DFT results

- 2H-WSe2 in P63/mmc: r2SCAN+rVV10 theoretical E_gap 1.1 eV [measured: band gap = 1.2 eV (n-type)]
- RuIr4Co3 in P2: PBEsol theoretical E_gap 0.0 eV
- ZnGePAs in I212121: HSE06@PBE theoretical E_gap 1.3 eV
- gallium sulfide GaS, 2D form: HSE06 theoretical E_gap 3.3 eV
- sodium chloride NaCl: HSE06 theoretical E_gap 6.5 eV [measured: band gap = 8.5 eV]
- PbSi3Ge4 in Amm2, +2.25% shear strain between [001] and [010]: TASK theoretical E_gap 0.0 eV
- tetragonal Zr3Si5C8 in P-4, tetragonal: HSE06@PBE theoretical E_gap 1.2 eV
- trigonal indium aluminum phosphide In2AlP3 in P3m1, trigonal: HSE06 theoretical E_gap 1.9 eV
- rhombohedral lanthanum lutetium oxide LaLuO3 in R-3c, rhombohedral, under 16 GPa: HSE06@PBE theoretical E_gap 6.4 eV [measured: LaLuO3 (Pnma): optical gap = 5.6 eV (at an unstated temperature, on a single crystal)]
- cubic cesium lithium molybdenum oxide CsLiMoO4 in F-43m, cubic: GW (G0W0@PBE) theoretical E_gap 6.3 eV [measured: optical gap = 4.2 eV (single crystal, optical absorption edge)]
- orthorhombic Sn4SSe3 in Pmmm, orthorhombic, at the lattice parameters of Ge4SSe3: r2SCAN theoretical E_gap 0.0 eV [measured: unstrained Sn4SSe3 (alloy, Pnma): band gap = 0.94 eV (300 K)]
- orthorhombic ZrSc2As2Se2 in Pmmm, orthorhombic: r2SCAN theoretical E_gap 0.0 eV